Calculated properties

With r2SCAN, we obtain for tetragonal GeO2 (P4_32_12) an energy of formation of -1.75 eV per atom. Experiment gives GeO2 (phase not stated) a formation enthalpy of -128.6 kcal/mol (298 K).

With r2SCAN, we obtain for cubic ordered CdTe0.75S0.25 (Pm-3m) an energy of formation of -0.40 eV per atom.

With PBEsol, we obtain for orthorhombic PtSi (remark: doubtful: it includes the strain energy of another functional's geometry) an energy of formation of -0.71 eV per atom. When it is measured, the formation enthalpy is -120 kJ/mol, or -0.62 eV/atom (298.15 K).

Calculations on InGaSb2 (P3m1) with PBE+D3(BJ) (remark: doubtful: it includes the strain energy of another functional's geometry) yield an energy of formation of -0.04 eV per atom.

With PBE+D3(BJ), we obtain for monoclinic AlVSe4 (P2/m) an energy of formation of -0.60 eV per atom.

With PBEsol, we obtain for Sr2ZrTiO6 (P4mm) an energy of formation of -3.28 eV per atom.

Calculations on tetragonal Y5Ir3 (P4/ncc) with LAK (remark: doubtful: it includes the strain energy of another functional's geometry) yield an energy of formation of -0.88 eV per atom.

With PBE+D3(BJ), we obtain for chalcopyrite CuGaSe2 (remark: doubtful: it includes the strain energy of another functional's geometry) an energy of formation of -0.42 eV per atom. Experiment gives it a formation enthalpy of -316.6 kJ/mol.

Calculations on Hg4TeSe3 (P-43m) with PBE yield an energy of formation of -0.18 eV per atom.

Calculations on tetragonal HgGa2Te4 (I-42m) with r2SCAN yield an energy of formation of -0.36 eV per atom.

With PW91, we obtain for monoclinic NbWTi2O8 (Cm) (remark: doubtful: it includes the strain energy of another functional's geometry) an energy of formation of -2.69 eV per atom.

With MACE-MPA-0 (machine-learned potential), we obtain for orthorhombic In3PAsSb (Imm2) an energy of formation of -0.18 eV per atom.

With PET-OMat-S (machine-learned potential), we obtain for Ru2Fe4CoNi5 (I4mm) an energy of formation of 0.04 eV per atom.

With r2SCAN, we obtain for tetragonal ordered AlP0.25As0.75 (I-42m) (remark: doubtful: it includes the strain energy of another functional's geometry) an energy of formation of -0.66 eV per atom.

With PBEsol, we obtain for monoclinic Mo3IrO8 (P2/m) an energy of formation of -1.63 eV per atom.

Calculations on orthorhombic HfPtGe2 (Pmn2_1) with MACE-MPA-0 (machine-learned potential) yield an energy of formation of -0.49 eV per atom.

Calculations on monoclinic Li2Ga2TaVS8 (C2/m) with PBEsol yield an energy of formation of -0.92 eV per atom.

With PET-OMAD-S (machine-learned potential), we obtain for hexagonal HfRhGa (P-62m) an energy of formation of -0.84 eV per atom.

With PET-OMat-S (machine-learned potential), we obtain for rhombohedral Mg2HgZn2Te5 (R3m) an energy of formation of -0.55 eV per atom.

With PET-OMat-S (machine-learned potential), we obtain for orthorhombic Ru6Ga5Al (Pmmm) an energy of formation of -0.32 eV per atom.

Calculations on a nanosheet of monoclinic WMoVS6 (Cm) (1 layer) with r2SCAN+rVV10 (remark: doubtful: it includes the strain energy of another functional's geometry) yield an energy of formation of -0.96 eV per atom.

Calculations on a nanosheet of orthorhombic ZrMoS4 (Pmma) (1 layer) with LDA (remark: doubtful: it includes the strain energy of another functional's geometry) yield an energy of formation of -1.20 eV per atom.

Calculations on Sb2SSeTe (R3m) with PBE+D3 (remark: doubtful: it includes the strain energy of another functional's geometry) yield an energy of formation of -0.19 eV per atom.

With PBE+D3(BJ), we obtain for orthorhombic SbAsS3 (Pmn2_1) an energy of formation of -0.28 eV per atom.

Calculations on orthorhombic ordered Cd0.75Zn0.25Te (Amm2) with AM05 yield an energy of formation of -0.28 eV per atom.

With RPBE, we obtain for rhombohedral YAlO3 (R-3c) (remark: doubtful: it includes the strain energy of another functional's geometry) an energy of formation of -3.17 eV per atom. Experimentally, YAlO3 (perovskite, Pnma) has a formation enthalpy of -1813.4 kJ/mol (298 K).

Calculations on LaSi2NbO8 (I-4m2) with r2SCAN+rVV10 yield an energy of formation of -3.12 eV per atom.

With PBEsol, we obtain for YSc2N3 (I4/mmm) an energy of formation of -1.96 eV per atom.

Calculations on a sheet of Sb2Cl3I3 (P31m) (1 layer) with rSCAN (remark: doubtful: it includes the strain energy of another functional's geometry) yield an energy of formation of -0.73 eV per atom.

Calculations on a nanosheet of rhombohedral SnBiSbTe4 (R-3m) (1 layer) with optB86b-vdW (remark: doubtful: it includes the strain energy of another functional's geometry) yield an energy of formation of -0.17 eV per atom.

With SevenNet-0 (machine-learned potential), we obtain for cubic Ni8Mg3MnSn4 (Pm-3m) an energy of formation of -0.26 eV per atom.

With PET-MAD-S 1.6 (machine-learned potential), we obtain for MoRu (P-6m2) an energy of formation of 0.08 eV per atom.